La2Ni2O5 in P42/m; GGA-PBEsol; average electron effective mass: 1.69 m₀
Ba2AgSi, (11-20) film, about 9 Å thick (on the ordered crystal's own axes), with Zn for the outermost Ag; HSE; D(E) averaged from about 0.2 eV below to about 0.2 eV above EF: 0.680 states/eV per atom
Ba4InO, (001)-oriented film, film thickness ~9 Å, plane indexed on the ordered lattice, Pb replacing the outermost Ba atoms; HSEsol; WF: 2.4 eV
PdSnSe4 in P2_1/c, monoclinic; GGA-PBEsol; average volume per atom: 23 Å³ per atom
BaMg5Pt2 in Immm, (010) surface, 12.2 Å film; r²SCAN+SOC (remark: doubtful: it includes the strain energy of another functional's geometry); specific surface energy: 0.8 J m-2
Ta2CrSe6 in C2/m, sheet, 2 layers; rVV10; average nearest-neighbour interatomic distance: 2.555 Å; vertical distance between the top and bottom atoms: 9.600 Å; mean spacing of neighbouring layers: 6.372 Å
TaVSi in Pnma, orthorhombic, Al_Si, 1/8 substitution; r²SCAN+SOC; D(E) averaged from about 0.4 eV below to about 0.4 eV above EF: 0.381 states/eV per atom
ScNiSi in Imma; AM05; theoretical band gap: 0.0 eV
Ti3Si5C8 in Pm, monoclinic, P_C (site 3 of 8), 1/16 substitution; PET-OMat-S (machine-learned potential); energy of substitution: 0.6 eV
Sc8SnSb5 in I-4, neutral Sn-on-Sb antisite (site 2 of 2), 28-atom cell, from the pure elements; GGA-PBEsol; ΔEf: 0.6 eV
Zr3N(10-10) surface in R-3c, rhombohedral, d_slab = 8.1 Å; r²SCAN+D3(BJ)-ATM; WF: 3.0 eV
SrCaO6 in C2; r²SCAN; enthalpy of mixing ΔH_mix from the Aea2 end members SrO3 and CaO3: 0.237 meV atom⁻¹
RhPtGe in F-43m, neutral Rh-on-Ge antisite, 24-atom cell, from the pure elements; r²SCAN-L (remark: doubtful: it includes the strain energy of another functional's geometry); ΔEf: 3.4 eV
Y6As2PTe3 in P-1, triclinic, neutral Vac_Y (next to 2 As, 1 P and 3 Te), 36-atom cell, chemical potentials of the pure elements; HSE (remark: doubtful: it includes the strain energy of another functional's geometry); ΔEf: 2.6 eV
Sr2Pt3AgAl4 in P-4m2, tetragonal, neutral Vac_Al (site 2 of 3), calculated in a cell of 30 atoms; GGA-PBEsol; D(E) averaged from about 0.4 eV below to about 0.4 eV above EF: 0.521 states/eV per atom
SrZrCu10 in Pmmm, orthorhombic, neutral H_i, 24-atom cell, chemical potentials of the pure elements; r²SCAN; ΔEf: -0.2 eV
TiCu2(10-10) surface in P6/mmm, hexagonal, d_slab = 3.6 Å; mTASK; D(E) averaged from about 0.2 eV below to about 0.2 eV above EF: 1.198 states/eV per atom
In2TeS in R3m, sheet, 1 layer; DFT-LDA; theoretical band gap: 0.8 eV
Ta4W5Mo in P4/mmm, tetragonal; r²SCAN; a: 3.209 Å; c-axis lattice parameter: 16.08 Å
YAlO3 in Pmc2_1, orthorhombic; HSEsol; theoretical band gap: 6.0 eV
InGa3N4 in Pmm2, orthorhombic, P_N (next to 2 Ga and 2 In), 1/16 substitution; HSE; theoretical widest DOS gap near the Fermi level EF: 1.485 eV; theoretical occupied-unoccupied gap: 1.485 eV [observed: InGa3N4 (alloy, P63mc): band gap 2.55 eV (film, 105 nm, 295 K, optical transmission)]
Ta8CoNi3Al12 in R-3m, rhombohedral; BEEF-vdW; theoretical band gap: 0.0 eV
Ta2W2S3Se5 in P3m1, trigonal, neutral Se_W (site 1 of 2), 48-atom cell, chemical potentials of the pure elements; HSE (remark: doubtful: it includes the strain energy of another functional's geometry); ΔEf: 5.4 eV
Hf3RhCu2Al3 in P31m, trigonal, Zn_Al, 1/9 substitution; r²SCAN+SOC; D(E) averaged from about 0.4 eV below to about 0.4 eV above EF: 0.602 states/eV per atom
PdCr2Te4 in I4_1/amd, tetragonal, Ti_Cr, 1/8 substitution; GGA-PBEsol; a: 7.871 Å; c-axis lattice parameter: 11.08 Å; ⟨dNN⟩ (dopant site, 6-fold coordination): 2.740 Å; atomic volume change ΔΩ/Ω0: 0.714 %
Ba2CuO3(100) surface in Immm, orthorhombic, d_slab = 5.6 Å; r²SCAN+rVV10; theoretical band gap: 0.0 eV
Cu2CdSiSe2Te2 in C2, monoclinic, Bi_Si, 1/5 substitution; HSE (remark: doubtful); net magnetic moment of the simulation cell (spin only): 1 μ_B
PbFe2SnO6(010) surface in Pmn2_1, orthorhombic, d_slab = 11.0 Å; GGA-PBEsol (remark: not the ground state); specific surface energy: 0.5 J m-2
CoB2O4 in C2/c, monoclinic, Sb_Co, 25% Sb-doped; BEEF-vdW (remark: not the ground state); net magnetic moment of the simulation cell (spin only): 8 μ_B; maximum atom-resolved spin moment: 2.448 μ_B
In4Ga4SSe7 in P1, neutral Ga vacancy (site 1 of 4), 32-atom cell, from the pure elements; PET-OMat-S+D3(BJ) (machine-learned potential); ΔEf: 2.0 eV
Y2Cu2Te in P-6m2, hexagonal, Ni_Cu (site 2 of 2), 1/12 substitution; GGA-PBEsol; D(E) averaged from about 0.4 eV below to about 0.4 eV above EF: 0.635 states/eV per atom
GaAlAsSb(010) surface in Cm, monoclinic, d_slab = 8.0 Å; DFT-LDA; theoretical band gap: 0.0 eV